According to DFT-r2SCAN, Pr2IrAg (space group P21/m, No. 11) has an average volume per atom of 25.4 A^3/atom.
At the DFT-r2SCAN level, PbAs4O12 (space group R-3, No. 148) shows an average volume per atom of 13.8 A^3/atom.
According to DFT-r2SCAN, Ni2GeSi3 (space group P-4m2, No. 115) has an average volume per atom of 13.6 A^3/atom.
At the DFT-r2SCAN level, Fe6Ge2B (space group P-62m, No. 189) shows an average volume per atom of 11.4 A^3/atom.
According to DFT-r2SCAN, La2OTe2 (space group Ibam) has an average volume per atom of 28.5 A^3/atom.
According to DFT-PBEsol, Al5GeP4 (space group R3m, No. 160) has an average volume per atom of 21.0 A^3/atom.
According to DFT-r2SCAN, ZrCoSi (space group Pnma) has an average volume per atom of 14.8 A^3/atom.
According to r²SCAN+rVV10, LaTi2Bi2O2 (space group P4/nmm) has an average volume per atom of 20.8 A^3/atom.
At the DFT-r2SCAN level, Mo8Si15P (space group P4mm, No. 99) shows an average volume per atom of 13.3 A^3/atom.
According to DFT-r2SCAN, Hf4Ge2Si4SbTe (space group Amm2) has an average volume per atom of 18.6 A^3/atom.
At the r²SCAN+rVV10 level, tolovkite (IrSbS) (space group P213, No. 198) shows an average volume per atom of 18.5 A^3/atom. Measurements on IrSbS (Pca21) find a volume of 18.23 Å³/atom (diffraction).
At the DFT-r2SCAN level, Cu2W4O11Te2 (space group Cmcm) shows an average volume per atom of 15.9 A^3/atom.